DFT results

| Compound | Space group | System | Functional | Result | lab value |
|---|---|---|---|---|---|
| spinel Fe2O4Zn | - | transition: Néel | r2SCAN+U fit to orders | paramagnetic Curie temperature θp by total-energy mapping of magnetic orders -12 K | Curie-Weiss temperature = -25 K (roughly, the lowest of crystals that differ in disorder, from the magnetic susceptibility) |
| F4MnPd | I-4m2 | - | r2SCAN+U fit to orders | paramagnetic Curie temperature θp by total-energy mapping of magnetic orders -113 K; mean-field Néel temperature T_N from energy mapping 554 K | - |
| Cl4FeK | I-4 | transition: Curie | r2SCAN+U fit to orders | paramagnetic Curie temperature θp by total-energy mapping of magnetic orders 2 K; width of the magnon spectrum from mapping the energies of magnetic orders onto a spin model 0.000 meV; spin-wave stiffness D from energy mapping 1 meV Å² | - |
| AgF3Ni | Cmcm | - | r2SCAN+U fit to orders | paramagnetic Curie temperature θp by total-energy mapping of magnetic orders -46 K | - |
| CuFeO2 | Pna2_1 | transition: Néel | r2SCAN fit to orders | paramagnetic Curie temperature θp by total-energy mapping of magnetic orders -1219 K; width of the magnon spectrum from mapping the energies of magnetic orders onto a spin model 125 meV; magnon speed from a fit to the energies of magnetic configurations 36.4 km/s | - |
| CoFe2O2F4 | P42/mnm | transition: Néel | r2SCAN+U fit to orders | paramagnetic Curie temperature θp by total-energy mapping of magnetic orders -356 K; width of the magnon spectrum from mapping the energies of magnetic orders onto a spin model 59 meV; magnon speed from a fit to the energies of magnetic configurations 11.7 km/s | - |
| MnO4Sb | I4_1/a | transition: Curie | r2SCAN+rVV10 fit to orders | paramagnetic Curie temperature θp by total-energy mapping of magnetic orders 136 K | - |
| FeNiO5P | Pnma | - | r2SCAN+U fit to orders | paramagnetic Curie temperature θp by total-energy mapping of magnetic orders -368 K; mean-field Néel temperature T_N from energy mapping 351 K | - |